Simulation summary

crystal & symmetry & system & measured & method & remark & result \\
\hline
RhO2F6 & P-1 & - & volume = 12.90 Å³/atom (diffraction) & MACE-MPA-0+D3(BJ) (machine-learned potential) & - & volume 16 Å³/atom \\
NaLiCdO2 & C2/m & +1.5% biaxial strain in the (001) plane & - & MACE-MPA-0 (machine-learned potential) & without LO-TO splitting & highest zone-center phonon frequency 514 cm-1 \\
ScCo2In & Fm-3m & - & - & optB86b-vdW & without LO-TO splitting & highest zone-center phonon frequency 256 cm-1 \\
Na2RuI6 & R-3 & - & - & DFT-LDA & - & net magnetic moment 0.2 μB/atom \\
orthorhombic BiCuO4 & Cmmm & biaxially strained by -1% in the (001) plane & - & GGA-PBEsol & - & density of states within about 0.2 eV of the Fermi level 0.385 states/eV per atom; energy relative to the unstrained cell 1.690 meV/atom; mean in-plane stress, positive in tension -2.368 GPa \\
trigonal Pb2SnSSe2 & P-3m1 & biaxially strained by -2% in the (10-10) plane & - & BEEF-vdW & without LO-TO splitting & highest zone-center phonon frequency 199 cm-1 \\
trigonal ZrNb2Si2C5 & P3m1 & - & - & HSEsol & - & computed band gap 0.0 eV \\
orthorhombic Sc6Pd3LiAg2 & Immm & - & - & HSE & - & volume 19 Å³/atom \\
LaPt3Cu2 & P6/mmm & - & - & HSE & - & density of states within about 0.2 eV of the Fermi level 0.342 states/eV per atom \\
orthorhombic GaO & Immm & - & - & GGA-PBEsol & - & volume 13 Å³/atom \\
monoclinic ordered Au2Sn0.5Si0.5S3 & Cm & - & - & r2SCAN+SOC & doubtful & mean electron effective mass 0.76 m_e \\
trigonal LaCuS2 & P3m1 & - & LaCuS2 (P21/c): volume = 20.86 Å³/atom (diffraction) & r²SCAN & - & volume 23 Å³/atom \\
Mg3Au2Ag3 & P-62m & - & - & GGA-PBEsol & - & volume 18 Å³/atom \\
hexagonal K2TiH6 & P-62m & - & - & r²SCAN & - & static dielectric constant 9 \\
NaAlSe2 & P-3m1 & - & - & BEEF-vdW & - & formation energy -1.0 eV/atom \\
orthorhombic CsRbAuBi & Ama2 & - & - & GGA-PBEsol & - & elastic Debye temperature 84.58 K \\
In4Al2AsPSb4 & C2 & at 2 GPa & - & MN12-SX & - & computed band gap 0.5 eV \\
cubic NiCuTe & F-43m & - & - & rMS-RPBEl & - & volume 16 Å³/atom \\
hexagonal ordered LaZnGe0.5Sn0.5 & P-6m2 & - & - & AM05+SOC & - & density of states within about 0.2 eV of the Fermi level 0.763 states/eV per atom \\
monoclinic Ca5As7P & Cm & - & - & DSH & - & computed band gap 1.5 eV \\
monoclinic Y2RhGa3 & Cm & - & - & GGA-PBEsol & - & longitudinal speed of sound in a polycrystal 4.674 km/s; transverse speed of sound in a polycrystal 2.495 km/s; elastic Debye temperature 310.2 K \\
monoclinic PbSiGe2 & C2/m & +3% [010] uniaxial strain, lateral dimensions fixed & - & r²SCAN & - & mean distance to the nearest neighbour 2.499 Å; shortest distance from Si to its first shell of neighbours 2.405 Å; longest distance from Si to its first shell of neighbours 2.705 Å \\
In2SnF4 & I4/mmm & - & - & rVV10 & - & volume 19 Å³/atom \\
NbVRuC & P-6m2 & - & - & r²SCAN & - & resistivity from phonons at 300 K (in the basal plane) 48.81 μΩ cm; resistivity from phonons at 300 K (along c) 110.8 μΩ cm; electron-phonon coupling constant λ 1.204; electrons' mean free path at 300 K 1.887 nm \\
trigonal ZrMoSe3Te & P3m1 & - & - & rVV10 & without LO-TO splitting & highest zone-center phonon frequency 266 cm-1 \\
tetragonal Ba2Sr2CuPdO4Se2 & I-4m2 & - & - & LAK & doubtful: it includes the strain energy of another functional's geometry & energy of mixing from BaSrCuO2Se and BaSrPdO2Se in the I4/mmm structure -1.595 meV/atom \\
Ba2LaNbO6 & C2/m & - & - & GAM & - & mean electronic relative permittivity 4.809; long-wavelength refractive index (mean over directions) 2.193 \\
tetragonal Au3In & I4/mmm & - & - & r²SCAN & - & density 15.95 g/cm³; mean distance to the nearest neighbour 2.943 Å; lattice constant a 4.162 Å; lattice constant c 8.485 Å; mean distance from the Au site to its 12 nearest neighbours 2.962 Å \\
trigonal CaBe5P4 & P-3m1 & - & - & PET-OMat-S (machine-learned potential) & - & formation energy -0.4 eV/atom \\
bromellite (BeO) & - & - & volume = 6.90 Å³/atom (diffraction) & MS2 & - & volume 7 Å³/atom \\
triclinic Pt2SnPdSe8 & P-1 & - & - & rev-vdW-DF2 & - & volume 22 Å³/atom \\
tetragonal MoRuHg & I4mm & - & - & PET-OMAD-S (machine-learned potential) & - & bulk modulus 170 GPa \\